Task: estimate the DFT (PBE) result for NaLaZr2O6 (space group P4/mmm, No. 123).
Answer: shear modulus (VRH average) 75.30 GPa, aggregate Young's modulus Y (VRH) 194.8 GPa, elastic stiffness coefficient c11 291.5 GPa, elastic stiffness coefficient c12 62.68 GPa and elastic stiffness coefficient c13 98.92 GPa

Task: estimate the MACE-MPA-0 (machine-learned potential) result for PdNi3Si4 (space group R3, No. 146).
Answer: shear modulus (VRH average) 51.36 GPa, aggregate Young's modulus Y (VRH) 140.4 GPa, elastic stiffness coefficient c11 244.4 GPa, elastic stiffness coefficient c12 134.3 GPa, elastic stiffness coefficient c13 145.6 GPa and elastic stiffness coefficient c33 242.4 GPa

Task: estimate the CHGNet 0.3.0 (machine-learned potential) result for Er2Si2O7 (space group C2/m, No. 12).
Answer: shear modulus (VRH average) 52.48 GPa, aggregate Young's modulus Y (VRH) 139.5 GPa, Poisson's ratio νH in the Hill approximation 0.329, longitudinal wave speed cL in a polycrystal 5.959 km s⁻¹, S-wave velocity of the polycrystalline material 3.008 km s⁻¹ and Debye temperature from elastic constants 426.1 K
When it is measured, the Young's modulus is 182 GPa (beta (type C), ceramic, 300 K, nanoindentation).

Q: What does SevenNet-0 (machine-learned potential) give for ordered Cd0.875Hg0.125Se (space group Cm, No. 8)?
A: The shear modulus (VRH average) is 11.93 GPa and the aggregate Young's modulus Y (VRH) is 32.81 GPa.